First-principles data

Calculations on NiGe in P2$_1$3, No. 198 with r²SCAN yield a magnetization M of 0.00 μ_B/atom.

With r²SCAN+rVV10, we obtain for Ag$_8$CuCd$_3$Sn$_4$Se$_{12}$S$_4$ in Cm, No. 8 a cell volume per atom of 25.9 Å3/atom.

With r²SCAN, we obtain for the B2 LaMg (100) surface a surface energy γ of 0.89 J m-2.

With r²SCAN-L, we obtain for Ta$_3$S$_2$ in Aem2, No. 39 a magnetization M of 0.00 μ_B/atom.

Calculations on LaB3O6 in C2/c with r²SCAN yield a shear modulus G of 56 GPa and a Young's modulus E of 147 GPa.

Calculations on Mn4Si7 in P-4c2 with GGA-PBEsol yield a cell volume per atom of 11.6 Å3/atom. Measurements on Mn4Si7 (P-4c2) find a volume of 12.16 Å³/atom (diffraction).

Calculations on Co$_3$C in Pnma, No. 62 with r²SCAN yield a smallest unscreened plasma frequency for any polarisation direction of 3.20 eV, a largest plasma energy ħω_p along any direction of 3.46 eV, a ħω_p,a of 3.27 eV, a plasma frequency along the b axis of 3.46 eV, a plasma frequency along the c axis of 3.20 eV and an rms electron velocity at the Fermi level of 2.14 10⁵ m/s.

With DD-RSH-CAM with spin-orbit coupling, we obtain for Lu$_2$ZrO$_5$ in Cmcm, No. 63 a calculated E$_g$^dir − E$_g$ (DD-RSH-CAM) of 0.14 eV.

With r²SCAN, we obtain for ScSbTe$_3$ in Pnma, No. 62 a r2SCAN electronic dielectric constant of 12.83.

With r²SCAN, we obtain for Fe$_{14}$CoAl in R3m, No. 160 a cell volume per atom of 11.8 Å3/atom.

With GGA-PBEsol, we obtain for the Cr3Si-type Nb$_3$Os (211) surface a work function φ of 4.05 eV.

With r²SCAN, we obtain for the Sc$_5$Bi$_4$Se (001) surface in I4/mmm, No. 139 a molecular CO$_2$ adsorption energy (DFT, r2SCAN) of -0.53 eV.

With r²SCAN, we obtain for fluorine at an interstitial site (F$_{\mathrm{i}}$) in YZr$_2$N$_3$ in I4/mmm, No. 139 an interstitial fluorine binding energy of 1.68 eV, a ΔV on adding one F atom of 12.4 Å³ and a Δμ$_{tot}$ of the cell upon incorporation of a single F atom of 0.00 μB.

Calculations on thortveitite-type Sc$_2$Ge$_2$O$_7$ in C2/m, No. 12 with HSE06 with spin-orbit coupling where it matters, over all directions yield a conduction-band effective mass of 0.58 m₀.

Calculations on the CeZrIn$_6$ (112) surface in P4/mmm, No. 123 with r²SCAN+rVV10 yield a surface energy γ of 0.90 J m-2.

Calculations on Sb3AsTe6 in R3m with r²SCAN+rVV10 yield a B$_0$ of 32 GPa.